Computed values

DFT-LDA gives Sc4SbTeSeS (P2/m, #10) a volume of 20.6 Å³/atom. CHGNet 0.3.0+D3(BJ) (machine-learned potential) gives the potassium palladium fluoride K2PdF4 (C2/m, #12) a volume of 17.5 Å³/atom. r2SCAN+D3(BJ) predicts that TaMnTe2 (P21/c) has a volume of 22.8 Å³/atom. PET-OMat-S (machine-learned potential) gives intermetallic TiIr2RhAl4 (R-3m, #166) (remark: not the ground state) a volume of 14.2 Å³/atom. DFT (PBEsol) predicts that the lanthanum boride La3B4 (Immm, #71) has a volume of 18.8 Å³/atom. PET-MAD-S 1.6 (machine-learned potential) predicts that intermetallic Y3PdAg2 (P4/mmm, #123) has a volume of 23.1 Å³/atom. r2SCAN meta-GGA gives intermetallic PtRh4 (I4/m, #87) a volume of 14.0 Å³/atom. PET-OMAD-S (machine-learned potential) gives intermetallic Pd4AuSn (C2/m, #12) a volume of 15.7 Å³/atom. r2SCAN meta-GGA gives SnZrPtSTe4Se (Cm, #8) a volume of 28.7 Å³/atom. r2SCAN+D3(BJ) gives ScPo (P6_3/mmc, #194) a volume of 27.5 Å³/atom. When ScPo (P63/mmc) is measured, the volume is 26.50 Å³/atom (diffraction). r2SCAN+D3(BJ) gives the iridium tin selenide IrSnSe4 (C2/m, #12) a volume of 23.1 Å³/atom. PET-OMat-S (machine-learned potential) gives ordered Sr0.5Ca0.5Si2 (P-3m1, #164) a volume of 22.5 Å³/atom. EAM (force field) predicts that intermetallic Pt4NiAl4Co (Amm2, #38) (remark: doubtful: it relaxed to a cell whose proportions differ from the given one's by over 8%) has a volume of 14.3 Å³/atom. rigid-ion Morse (force field) predicts that Ca2Ge3O8 (C2/m, #12) has a volume of 11.8 Å³/atom. DFT (PBEsol) gives Ba4Ir3RhSb4F4 (I-42m, #121) a volume of 21.9 Å³/atom. r2SCAN+SOC gives intermetallic W5Mo (P4/mmm, #123) a volume of 15.9 Å³/atom. r2SCAN meta-GGA predicts that intermetallic TaNbW2Co12 (Fmm2, #42) (remark: doubtful) has a volume of 11.9 Å³/atom. r2SCAN+rVV10 gives Cd3SnAt8 (Pm, #6) a volume of 39.7 Å³/atom. DFT (PBEsol) predicts that PuSi (Pnma) has a volume of 20.9 Å³/atom. As measured, PuSi (Pnma) has a volume of 21.85 Å³/atom (diffraction). PET-MAD-S 1.6 (machine-learned potential) gives intermetallic Mg3Au2Zn4 (C2/m, #12) a volume of 17.6 Å³/atom. DFT (PBEsol) gives the vanadium carbide V4C3 (R-3m, #166) a volume of 9.5 Å³/atom. HSE06+D3 predicts that ordered PtSe0.25S1.75 (Pm, #6) has a volume of 19.5 Å³/atom. r2SCAN meta-GGA predicts that intermetallic V4Cr3 (Cm, #8) has a volume of 12.3 Å³/atom. DFT (PBEsol) gives ordered Na0.875Li0.125O (C2/m, #12) a volume of 11.9 Å³/atom. r2SCAN meta-GGA gives Cu3PS4 (P-43m, #215) a volume of 17.1 Å³/atom. In the lab, Cu3PS4 (Pmn21) shows a volume of 17.52 Å³/atom (diffraction). AM05 gives rutile MgF2 a volume of 11.4 Å³/atom. Experimentally, it has a volume of 10.88 Å³/atom (diffraction). DFT (PBEsol) predicts that ordered Ta8Al0.5Ga0.5 (C2/m, #12) has a volume of 17.5 Å³/atom. HSE06 hybrid DFT predicts that Ag2CdSnS2Se2 (P1, #1) has a volume of 26.4 Å³/atom. r2SCAN+D3(BJ) gives the cesium palladium telluride Cs2PdTe2 (Pbam, #55) a volume of 37.4 Å³/atom. r2SCAN meta-GGA predicts that intermetallic NiPd3Au2Zn2 (Fmmm, #69) has a volume of 14.7 Å³/atom. r2SCAN meta-GGA predicts that the titanium tungsten boride Ti2WB2 (P4/mbm, #127) has a volume of 11.5 Å³/atom. DFT (PBEsol) predicts that Cd4HgSeTe4 (Cm) (remark: doubtful: it relaxed to a cell whose proportions differ from the given one's by over 8%) has a volume of 33.0 Å³/atom.